Calculated properties

ordered In0.75Ga0.25Se0.5S0.5 (R3m); rev-vdW-DF2; energy of formation: -0.54 eV/atom
Al4CoPd (R-3m), at 10 GPa; GGA-PBEsol; volume: 14.8 Å³/atom
Rb5Au3 (P3m1); PET-OMAD-S (machine-learned potential); volume: 52.7 Å³/atom
β-Hg3K2Ge2S8, uniaxial [100] strain of -1.5%; DFT-LDA; calculated band gap: 1.35 eV; vs observed: unstrained Hg3K2Ge2S8 (C2): band gap 2.7 eV
ordered VSe0.5Te1.5 (P3m1); PBE+D3(BJ); energy of formation: -0.38 eV/atom
TaNb3P4 (Pm), +1% uniaxial strain along [001], other dimensions held; r²SCAN; density of states within about 0.2 eV of the Fermi level: 0.639 states/eV per atom
zinc blende mercury selenide, ε_biax = +3% in the (001) plane; GGA-PBEsol (remark: without LO-TO splitting); top optical phonon: 125 cm-1; vs observed: unstrained HgSe (F-43m): highest zone-centre phonon 133 cm⁻¹ (90 K, Raman scattering)
B5AlSb6 (Cm); GGA-PBEsol; mean distance from the B site to its 4 nearest neighbours: 2.296 Å
PbI2 (lead iodide) (Cmce); rev-vdW-DF2; density: 5.912 g/cm³; mean distance to the nearest neighbour: 3.239 Å; lattice constant a: 4.601 Å; lattice constant b: 7.793 Å; lattice constant c: 14.45 Å; mean distance from the I site to its 3 nearest neighbours: 3.244 Å; vs observed: PbI2 (2H, P-3m1): density 6.16 g/cm³
Ti2HfBa3O9 (Amm2), uniaxial [001] strain of +2%; rSCAN (remark: doubtful); hole mass (harmonic mean over directions): 1.715 m_e
Al4P3Sb (Amm2); r²SCAN; volume: 22.5 Å³/atom
PtFe7 (Cmmm); EAM (force field); volume: 11.8 Å³/atom
CdPbS2 (R-3m); DFT-LDA; calculated band gap: 0.59 eV
Li2TiF6 (P42/mnm); GGA-PBE; elastic constant C33: 92.38 GPa; elastic constant C44: 24.45 GPa; Poisson's ratio (Hill average): 0.259; longitudinal speed of sound in a polycrystal: 5.382 km/s; transverse speed of sound in a polycrystal: 3.068 km/s; elastic Debye temperature: 453.6 K
TaPI (P-6m2), P-6m2 order with 35% unlike pairs; PET-MAD-S 1.6 (machine-learned potential) (remark: doubtful: it includes the strain energy of another functional's geometry); energy relative to the P-6m2 order with 30% unlike pairs: -102.2 meV/atom
BaS2 (barium disulfide) (I4/mmm); PBE0; calculated band gap: 3.04 eV; vs observed: BaS2 (C2/c): optical gap 2.7 eV (give or take 0.1, taken as an indirect gap, at room temperature, from a Tauc plot of transmittance, on a polycrystalline film)
AgTlI2 (P4/mmm); DFT-LDA; energy of formation: -0.52 eV/atom
Ga2SiTe (P3m1), ε_biax = +1% in the (0001) plane; PBE+D3(BJ) (remark: without LO-TO splitting); top optical phonon: 369 cm-1
SnZrSr2O6 (I4/m); GGA-PBEsol; mean electron mass: 0.52 m_e
NiCo2Fe3 (Cmmm); GGA-PBE; density of states within about 0.2 eV of the Fermi level: 1.010 states/eV per atom; spin polarisation near the Fermi level: -72.10 %; largest spin moment on one atom: 2.745 μB
Ir6MoTi5 (Pm), ε_biax = -0.75% in the (010) plane; GGA-PBEsol; density of states within about 0.4 eV of the Fermi level: 0.732 states/eV per atom; energy relative to the unstrained cell: 2.048 meV/atom; mean in-plane stress, positive in tension: -3.047 GPa
zinc-blende InP (F-43m); Vashishta (force field); bulk modulus: 72 GPa; vs observed: bulk modulus 71 GPa (cubic)
GaPtOsMn (R3m), uniaxial [0001] strain of +1.5%; GGA-PBE; mean transverse strain: -0.389 %
ordered W0.5Mo0.5SSe (Pm), uniaxial [100] strain of +4.5%; PBE+D3(BJ); static permittivity: 14.1